Q: What does DD-r2SCANH give for Y$_{2}$C$_{3}$N$_{6}$ [C2/m, No. 12]?
A: The calculated widest gap near the Fermi level is 4.415 eV and the calculated gap between filled and empty levels is 4.415 eV.

Task: estimate the r2SCAN+D3(BJ) result for Ta$_{2}$PTe$_{7}$I$_{2}$ [P1, No. 1] (far pair).
Answer: calculated widest gap near the Fermi level 0.206 eV and calculated gap between filled and empty levels 0.100 eV

Task: estimate the RS-DDH result for W substituting for Ta in GaTaO4 [I41md] (1 in 8) (remark: doubtful).
Answer: calculated widest gap near the Fermi level 2.310 eV
Experiment gives undoped GaTaO4 (P2/c) a band gap of 4.61 eV (powder, diffuse reflectance).

Task: estimate the DFT-r2SCAN result for a neutral Ba monovacancy (site 1 of 2) in BaO$_{2}$ [Cmce, No. 64] (24-atom cell).
Answer: calculated widest gap near the Fermi level 2.972 eV and calculated gap between filled and empty levels 0.223 eV

Task: estimate the r2SCANh result for Bi substituting for Ga in hexagonal GaP (4.17% Bi).
Answer: calculated widest gap near the Fermi level 1.391 eV and calculated gap between filled and empty levels 1.391 eV
In the lab, GaP (P63mc) shows a band gap of 2.19 eV (nanostructure, film, 10 K, photoluminescence excitation).

Q: What does DFT-HSE06 give for Pb substituting for Bi in ZnBi$_{2}$O$_{4}$ [C2/m, No. 12] (1 in 8) (remark: doubtful: the cell's symmetry or starting geometry may have kept it from a lower structure)?
A: The calculated widest gap near the Fermi level is 2.563 eV and the calculated gap between filled and empty levels is 0.000 eV.

Q: What does DFT-PBEsol give for S substituting for O (site 1 of 2) in Na$_{5}$InO$_{4}$ [Pmmn, No. 59] (1 in 16)?
A: The calculated widest gap near the Fermi level is 1.745 eV and the calculated gap between filled and empty levels is 1.745 eV.

Task: estimate the HSE06+D3(BJ) result for C substituting for Se in Sb$_{2}$Se$_{2}$Te [R$\bar{3}$m, No. 166] (1 in 14).
Answer: calculated widest gap near the Fermi level 0.741 eV